At the PBEsol level, MgCdZnO3 [P3m1, no. 156] ((11-20) biaxial strain, ε = -1%) shows an atomic volume of 10.6 A^3/atom.
At the LDA level, wurtzite ZnS shows an atomic volume of 18.7 A^3/atom. When it is measured, the volume is 19.81 Å³/atom (diffraction).
According to r²SCAN, Ge5STe4 [Cm, no. 8] ((001) biaxial strain, ε = +1.2%) has an atomic volume of 27.0 A^3/atom.
At the PBE level, Ga2AlNP2 [Imm2] shows an atomic volume of 17.1 A^3/atom.
According to PET-OMat-S (machine-learned potential), SnGe2Te3 [P4/mmm, no. 123] (under 4 GPa) has an atomic volume of 26.8 A^3/atom.
According to SevenNet-0 (machine-learned potential), nickeline (NiAs) has an atomic volume of 14.4 A^3/atom. As measured, it has a volume of 14.07 Å³/atom (diffraction).
At the SevenNet-0 (machine-learned potential) level, PdCo [P-3m1] (-2% biaxial strain in the (0001) plane) (remark: not the ground state) shows an atomic volume of 13.2 A^3/atom.
According to PET-MAD-S 1.6+D3(BJ) (machine-learned potential), vacancy-ordered double perovskite Cs2SnI6 ((001) biaxial strain, ε = -2%) has an atomic volume of 42.2 A^3/atom. As measured, unstrained Cs2SnI6 (Fm-3m) has a volume of 43.67 Å³/atom (293 K, diffraction).